Simulation summary

* Li (space group Im-3m): PBE volume 19.8 Å³ per atom [expt.: volume 21.61 Å³/atom (293 K, diffraction)]
* PdAgAu₂(11-20) (space group P-6m2), film 7.2 angstroms in thickness: PBE work function 4.76 eV
* ilmenite SnCdO₃(0001), film 5.0 angstroms in thickness: vdW-DF2 (remark: doubtful: it includes the strain energy of another functional's geometry) surface energy 0.83 J/m²
* PbAg₄SrO₄ (space group C2), chlorine atom occupying an oxygen lattice site (Cl_O) (3-fold site), 1 out of 12: PBEsol substitution energy 1.39 eV